compound	space group	case	experiment	method	result
Cr2RuP	I-42m	-	-	PBE	max. atomic moment 0.82 Bohr magnetons; magnetization 0.00 T; abs(P(EF)) 0.0 %; energy by which FM order is favored over the best competing order -3 meV per magnetic atom
tetragonal CuMnCl4	No. 82	-	-	r2SCAN	mean atomic volume 27.3 Å^3/atom
monoclinic Sr2CoSbO6	No. 12	-	-	r2SCAN+U	max. atomic moment 2.98 Bohr magnetons; magnetization 0.00 T; energy by which FM order is favored over the best competing order -55 meV per magnetic atom
fcc cesium	-	-	Cs (Im-3m): volume = 111.66 Å³/atom (78 K, diffraction)	r2SCAN	mean atomic volume 124.5 Å^3/atom
Sr3SnN	Pm-3m	-	-	PBE	magnetization M 0.00 μB/atom
trigonal Mg2ZrBr6	No. 156	start: r²SCAN	-	GW (G0W0@r2SCAN)	calculated band gap 1.79 eV
rhombohedral Ce3Th2O10	No. 166	-	-	r2SCAN	theoretical density 8.31 g/cm³; energy above the convex hull of competing phases 8 meV/atom; energy of cohesion 7.38 eV per atom
rhombohedral KPtGa2	No. 166	-	-	r2SCAN+rVV10	calculated band gap 0.00 eV
monoclinic Y2TeI4	No. 11	-	-	HSE06	calculated lowest direct bandgap 2.03 eV
Ba2CrSbO6	Fm-3m	-	-	r2SCAN+rVV10	magnetization M 0.00 μB/atom
orthorhombic BaAuRuO5	No. 74	-	-	r2SCAN	theoretical density 7.48 g/cm³; energy above the convex hull of competing phases 30 meV/atom; energy of cohesion 4.69 eV per atom
Ca2Mn2CuAs3	P63/mmc	-	-	r2SCAN	heat of formation -0.93 eV per atom
monoclinic KMn2Se3	No. 12	-	-	r2SCAN+rVV10	calculated band gap 1.44 eV
hexagonal ordered LiSr0.5Ca1.5	No. 191	-	-	r2SCAN	theoretical density 1.49 g/cm³; energy of cohesion 1.75 eV per atom; N(EF) 0.921 per eV per atom
monoclinic LiSbBr4	No. 10	-	-	HSE06+D3	calculated band gap 2.37 eV
cubic Ba3MgS4	No. 217	-	-	PBE	heat of formation -1.79 eV per atom
rhombohedral In2AlRhS6	No. 146	-	-	r2SCANh	calculated band gap 1.99 eV
GdPt2B	P6222	-	-	r2SCAN	heat of formation -1.05 eV per atom
CeCu3Cr4O12	Im-3	-	-	HSE06	heat of formation -1.86 eV per atom
rhombohedral Y2Ni8Zn9	No. 166	-	-	r2SCAN	magnetization M 0.00 μB/atom
hexagonal potassium osmate (K2OsO4)	No. 189	-	-	HSE06	calculated band gap 2.49 eV
GdGaO3	Pnma	-	-	r2SCAN	max. atomic moment 6.86 Bohr magnetons; magnetization 0.00 T; energy by which FM order is favored over the best competing order -2 meV per magnetic atom
PbThF6	P-6m2	-	-	HSE06	calculated lowest direct bandgap 6.19 eV; theoretical density 7.99 g/cm³; energy above the convex hull of competing phases 85 meV/atom
rhombohedral MgMn2Cr2Se6	No. 148	transition: Curie	-	r2SCAN fit to orders	mean-field Curie temperature from energy mapping 243 K; Curie-Weiss temperature from energy mapping 183 K; magnon bandwidth from energy mapping 72 meV; spin-wave stiffness constant from a fit to the energies of magnetic configurations 74 meV Å²